Tl4TmBi3S8 (R-3m) was studied in r²SCAN+rVV10, where its volume equals 26.3 Å³ per atom. Within DFT (r2SCAN), CsBaSbF6 (P3) is found to have a volume of 18.1 Å³ per atom. Within DFT (r2SCAN), ZnHfF6 (R-3) is found to have a volume of 14.5 Å³ per atom. Ba2Rh5Ga4 (Fmmm) was studied in DFT (r2SCAN), where its volume equals 19.8 Å³ per atom. Within DFT (r2SCAN), Cu4Au5Ga2 (C2/m) is found to have a volume of 15.0 Å³ per atom. TbAuIn (P-62m) was studied in DFT (r2SCAN), where its volume equals 22.8 Å³ per atom. In experiments on TbAuIn (P-62m), the volume is 22.49 Å³/atom (diffraction). MgMn3(P2O7)2 (P21/c) was studied in r²SCAN+U, where its volume equals 11.3 Å³ per atom. Within DFT (r2SCAN), TaFeSi (P21/m) is found to have a volume of 13.6 Å³ per atom. Ba4MgAu3 (Pmm2) was studied in DFT (r2SCAN), where its volume equals 36.1 Å³ per atom. LaGaO2S (P4mm) was studied in DFT (r2SCAN), where its volume equals 16.9 Å³ per atom. Within r²SCAN+U, quadruple perovskite GdCu3Fe4O12 is found to have a volume of 10.1 Å³ per atom. In experiments on GdCu3Fe4O12 (Im-3), the volume is 9.85 Å³/atom (300 K, diffraction). Within DFT (r2SCAN), HfZr2Ni3PdAs4 (Pm) is found to have a volume of 16.7 Å³ per atom. MoNi15Zn4 (P4/mmm) was studied in DFT (r2SCAN), where its volume equals 11.1 Å³ per atom. Within DFT (r2SCAN), BaSr2Ag (Cmcm) is found to have a volume of 45.9 Å³ per atom. Within DFT (r2SCAN), TiCr2Mn (F-43m) is found to have a volume of 13.3 Å³ per atom. Within r²SCAN+rVV10, Na4In3SbSe8 (R-3m) is found to have a volume of 24.1 Å³ per atom. Within DFT (r2SCAN), ScCoNiIn (F-43m) is found to have a volume of 15.3 Å³ per atom. Within r²SCAN+rVV10, TlBiO2 (C2/c) is found to have a volume of 20.4 Å³ per atom. NbCoGa5 (P4/mmm) was studied in DFT (r2SCAN), where its volume equals 15.2 Å³ per atom. Fr2Zn3F8 (C2/m) was studied in DFT (r2SCAN), where its volume equals 18.1 Å³ per atom. MnFe2PtN (P4/mmm) was studied in DFT (r2SCAN), where its volume equals 11.8 Å³ per atom. MoNi2Ir (Pnma) was studied in DFT (r2SCAN), where its volume equals 12.6 Å³ per atom. La6Ir3Au2 (C2/m) was studied in DFT (r2SCAN), where its volume equals 30.5 Å³ per atom. Ba2PdPt3Sn4 (P-4m2) was studied in DFT (r2SCAN), where its volume equals 24.3 Å³ per atom. olivine-type Lu2ZnS4 was studied in DFT (r2SCAN), where its volume equals 22.7 Å³ per atom. Within r²SCAN+U, mullite-type Bi2Fe2Al2O9 is found to have a volume of 12.7 Å³ per atom. Within r²SCAN+rVV10, CsCe2CuTeSe3 (Cmcm) is found to have a volume of 30.8 Å³ per atom. HfPd7Ge2 (I4/mmm) was studied in DFT (r2SCAN), where its volume equals 16.1 Å³ per atom. Within r²SCAN+rVV10, TlLaI (R-3m) is found to have a volume of 37.0 Å³ per atom. TiPN3 (Amm2) was studied in DFT (r2SCAN), where its volume equals 12.7 Å³ per atom. Zr5In (P-62m) was studied in DFT (r2SCAN), where its volume equals 23.0 Å³ per atom. Li2SmTmSe4 (P2/m) was studied in DFT (r2SCAN), where its volume equals 23.3 Å³ per atom.